Simulation summary

Ba₂Y₂Ag₂S₂TeSe₃ in Cm / PBEsol / directionally averaged hole effective mass (harmonic mean): 0.364 m0 / polycrystalline shear modulus in the Voigt-Reuss-Hill approximation: 30.47 GPa / E_VRH: 76.54 GPa / frequency of the highest optical mode at Γ in the computed cell: 253.6 cm⁻¹ / enthalpy of mixing ΔH_mix from the Cmcm end members BaYAgSSe₂ and BaYAgSTe₂: 2.595 meV per atom / VRH Poisson's ratio: 0.256
CsK2Cl3 in P-3m1, on the lattice of CsK2Br3 / N12 / wavenumber of the lowest-lying optical phonon at the Brillouin zone centre (negative if imaginary): 23.83 cm⁻¹
Hg₄SnS₄Te in R3m / revTPSS / average DOS within approximately ±0.2 eV of the Fermi level: 0.240 states/eV per atom
Fe2CoPd3 in P2/m / PET-OMat-S (machine-learned potential) / polycrystalline shear modulus in the Voigt-Reuss-Hill approximation: 71.59 GPa / E_VRH: 184.4 GPa / VRH Poisson's ratio: 0.288 / v_L (polycrystal): 4.918 km s⁻¹ / speed of sound (shear waves, polycrystal): 2.685 km s⁻¹ / Debye temperature (elastic): 373.0 K
KPbSeI in R3m / PBEsol / calculated minimum direct band gap: 2.277 eV
GaAl₂N₃ in Cmc2₁ / DSH / calculated energy band gap: 5.4 eV [observed: GaAl2N3 (alloy, P63mc): band gap 4.87 eV (film, optical transmittance and reflectance)]
Ga₂SbTe₂Se₂ in Cm / r2SCAN / formation energy from the elements: -0.3 eV/atom
Ti₆IrPd in I4/mmm / r2SCAN / resistivity ρ at 300 K: 80 μΩ cm